First-principles data

Experimentally, Ba2BiFeS5 (Pnma) has a = 12.121, b = 8.913, c = 8.837 Å (293 K, diffraction, on the paper's own axes). r2SCANh predicts that barium bismuth iron sulfide (Ba2BiFeS5) [No. 62] has an a of 12.221 angstrom, a lattice constant b of 8.920 angstrom and a unit-cell parameter c of 8.986 angstrom.
Experimentally, WAl6Ca4O16 (I-43m) has a = 9.29 Å (diffraction). hybrid DFT (HSE06) predicts that aluminate sodalite WAl6Ca4O16 [No. 217] has an a of 9.377 angstrom.
In experiments on Ta5Ge3 (I4/mcm), a = 6.599, c = 12.01 Å (α). DFT-PBEsol predicts that tantalum germanide (Ta5Ge3) [No. 140] has an a of 6.599 angstrom and a unit-cell parameter c of 11.964 angstrom.
Measurements on Ni3V2O8 (Cmce) find a = 5.906, b = 11.38, c = 8.24 Å (diffraction, on the paper's own axes). hybrid DFT (HSE06) gives nickel vanadium oxide (Ni3V2O8) [No. 64] an a of 5.928 angstrom, a lattice constant b of 11.383 angstrom and a unit-cell parameter c of 8.232 angstrom.
Measurements on LuFe2O4 (R-3m) find a = 3.44, c = 25.3 Å (rhombohedral layered, 300 K, hexagonal setting, diffraction). rev-vdW-DF2 predicts that lutetium iron oxide (LuFe2O4) [No. 166] has an a of 3.409 angstrom and a unit-cell parameter c of 25.155 angstrom.
Experiment gives WMgBa2O6 (Fm-3m) a = 8.098 Å. optB88-vdW gives double perovskite WMgBa2O6 an a of 8.137 angstrom.
In the lab, Fe5Tb3O12 (Ia-3d) shows a = 12.435 Å (diffraction). RPBE predicts that terbium iron garnet (Fe5Tb3O12) has an a of 12.582 angstrom.
revTPSS gives LaAl [Cmcm] an a of 9.404 angstrom, a lattice constant b of 7.711 angstrom and a unit-cell parameter c of 5.697 angstrom.
rVV10 predicts that K2Si2O5 [No. 9] has an a of 16.350 angstrom, a lattice constant b of 11.319 angstrom, a unit-cell parameter c of 9.967 angstrom and a lattice angle β of 115.84 deg.
Measurements on SbTeI (C2/m) find a = 13.698, b = 4.229, c = 9.191 Å (monoclinic, single crystal, single-crystal XRD, on the paper's own axes). DFT-PBE predicts that SbTeI [No. 12] has an a of 15.062 angstrom, a lattice constant b of 4.302 angstrom, a unit-cell parameter c of 9.821 angstrom and a lattice angle β of 131.43 deg.
Experiment gives GaVMn2 (Fm-3m) a = 5.905 Å (polycrystal, X-ray diffraction). DFT (LDA) gives full-Heusler GaVMn2 an a of 5.669 angstrom.
In experiments on LaAlO3 (R-3c), a = 3.79 Å (pseudo-cubic perovskite, single crystal, pseudo-cubic lattice parameter). SCAN predicts that rhombohedral LaAlO3 [R-3c] has an a of 5.362 angstrom and a unit-cell parameter c of 13.101 angstrom.
In the lab, KBO2 (R-3c) shows a = 12.77, c = 7.35 Å. MS2 predicts that KBO2 [R-3c] has an a of 12.736 angstrom and a unit-cell parameter c of 7.316 angstrom.
MS2 gives K3Cu3Th2S7 [Cmcm] an a of 4.023 angstrom, a lattice constant b of 14.263 angstrom and a unit-cell parameter c of 24.411 angstrom.
Experimentally, BiOI (P4/nmm) has a = 3.996 Å (powder). B3LYP gives matlockite-type BiOI (remark: it relaxed far from the starting structure) an a of 4.047 angstrom and a unit-cell parameter c of 14.276 angstrom.
In experiments on KInTe2O6 (Pnma), a = 13.304, b = 5.834, c = 8.251 Å (298 K, diffraction, on the paper's own axes). hybrid DFT (HSE06) gives KInTe2O6 [No. 62] an a of 13.492 angstrom, a lattice constant b of 5.837 angstrom and a unit-cell parameter c of 8.535 angstrom.